Simulation summary

## SnGeSeTe (space group #99)
r²SCAN results
hole eff. mass (directional harmonic avg.): 0.106 m_e

## 4H hexagonal Ag
r2SCAN+D3(BJ) results
volume: 16.9 A^3/atom
experiment: volume 18.04 Å³/atom (diffraction)

## CuZr2As3 (space group #115)
r²SCAN results
volume: 18.4 A^3/atom

## MgAg2SnTe4 (space group #82)
PBEsol results
formation energy: -0.26 eV per atom

## PtSeBr2 (space group #11), on the lattice of PtTeBr2
rVV10 results
remark: without LO-TO splitting
highest Γ-point phonon frequency: 227 cm⁻¹

## Mg2Zn2SeTe3 (space group #115)
vdW-DF results
Hill-averaged shear modulus G_H: 16.85 GPa
polycrystalline Young's modulus (Hill): 44.23 GPa
stiffness matrix element C11: 64.83 GPa
stiffness matrix element C12: 19.71 GPa
stiffness matrix element C13: 32.56 GPa

## Ba4Hf3O10 (space group #139), at 8 GPa
r2SCAN+D3(BJ) results
lowest optical phonon frequency at Γ (imaginary shown as negative): 52.02 cm⁻¹
ε_∞ (isotropic average): 4.260
isotropically averaged refractive index n(λ → ∞): 2.064
birefringence n_∥ − n_⊥ relative to the optic axis: 0.015

## Ti2PtSi2 (space group #71)
r²SCAN results
a-axis lattice constant: 3.753 angstrom
lattice constant b: 5.220 angstrom
c: 7.623 angstrom
ρ: 7.716 g/cm^3
mean nearest-neighbor separation: 2.459 angstrom